Calculations on orthorhombic BaSrSnTiO6 (#25) with PBE yield a CBM effective mass of 0.56 m₀. With PBEsol, we obtain for Li6S2HI (C2) (+3% biaxial strain in the (001) plane, other dimensions held) a CBM effective mass of 0.47 m₀. Calculations on monoclinic CdSnGe2O7 (#5) (-2.4% biaxial strain in the (001) plane) with r²SCAN yield a CBM effective mass of 0.27 m₀. With PBE+U, we obtain for Sr2TiPbO6 (I4/m) a CBM effective mass of 0.38 m₀. Calculations on cubic HfNiSi (#216) with WC yield a CBM effective mass of 0.62 m₀. Calculations on ZrTiO4 (Pmmn) with PBEsol+U+D3(BJ)-ATM yield a CBM effective mass of 1.10 m₀. Calculations on CdMn2ZnTe4 (R3m) (+1.6% uniaxial strain along [11-20], other dimensions held) with PBE (remark: doubtful) yield a CBM effective mass of 0.80 m₀. With r²SCAN, we obtain for cubic CaTiO3 (#221) a CBM effective mass of 0.58 m₀. With revPBE, we obtain for MgCdZn2O4 (P3m1) a CBM effective mass of 0.19 m₀. Experiment gives unstrained ZnSe (F-43m) an electron mass of 0.17 m_e. Calculations on ZnSe (+2.4% uniaxial strain along [110]) with GLLB-SC yield a CBM effective mass of 0.12 m₀. With LDA+U, we obtain for orthorhombic Ge2HfTiO6 (#38) a CBM effective mass of 0.52 m₀. Calculations on tetragonal Pb2TiSnO6 (#123) with mBJ (remark: doubtful) yield a CBM effective mass of 0.97 m₀.